{"formula": "LuGaAl2O6", "sg": "R3, No. 146", "xc": "HSE06@PBE", "calculated minimum direct band gap [eV]": 5.849}
{"formula": "cubic ScPb2TaO6", "sg": "Fm-3m", "xc": "HSEsol", "calculated minimum direct band gap [eV]": 3.976}
{"formula": "FePTe3", "case": "2D sheet, +2% uniaxial strain in its plane, at right angles to a shortest lattice vector", "xc": "DFT (LDA)", "remark": "doubtful: the gap is so narrow that the bands may be crossed or inverted", "calculated minimum direct band gap [eV]": 0.206}
{"formula": "Y2O3", "sg": "R-3c, No. 167", "xc": "DFT-PBEsol", "calculated minimum direct band gap [eV]": 4.485, "experiment": "Y2O3 (bixbyite, Ia-3): band gap 5.5 eV"}
{"formula": "AgInPCl", "sg": "P3m1", "case": "+3% biaxial strain in the (10-10) plane", "xc": "DFT-PBE", "calculated minimum direct band gap [eV]": 0.553}
{"formula": "MgSnN2", "sg": "P-4m2", "xc": "HSEsol", "calculated minimum direct band gap [eV]": 1.800, "experiment": "MgSnN2 (alloy, Fm-3m): band gap 2.3 eV"}
{"formula": "WMoO6", "case": "2D sheet", "xc": "HSE03", "calculated minimum direct band gap [eV]": 3.141}
{"formula": "ZnTe", "xc": "r2SCANh", "calculated minimum direct band gap [eV]": 2.498, "experiment": "band gap 2.26 eV (bulk)"}